First-principles data

When tetragonal intermetallic Hf5Pt4Au (P4/mmm) is calculated with HSE06, the volume is 19 Å³/atom.

We ran PBEsol on tetragonal ZnIn2SnAs4 (zinc indium tin arsenide) (I-42m) and found that its volume is 27 Å³/atom.

When C8H26Al2N4 (P-1) (at 3 GPa) is calculated with rVV10, the volume is 7 Å³/atom.

We ran HSE06+D3(BJ) on orthorhombic Zr2NbMoS8 (zirconium niobium molybdenum sulfide) (Imm2) and found that its volume is 19 Å³/atom.

We ran PET-OMat-S (machine-learned potential) on orthorhombic Ca2GeSb2 (Cmc21) and found that its volume is 30 Å³/atom.

When cubic K4Ta3NbO12 (potassium tantalum niobium oxide) (Im-3m) (+1% biaxial strain parallel to (111)) is calculated with r2SCAN-L, the volume is 13 Å³/atom.

We ran EAM (force field) on cubic intermetallic PdAu4Ag (F-43m) and found that its volume is 18 Å³/atom.

When α2-trititanium aluminide (+2.4% biaxial strain parallel to (10-10)) is calculated with r2SCAN-L, the volume is 17 Å³/atom. As measured, unstrained Ti3Al (P63/mmc) has a volume of 16.72 Å³/atom (300 K, diffraction).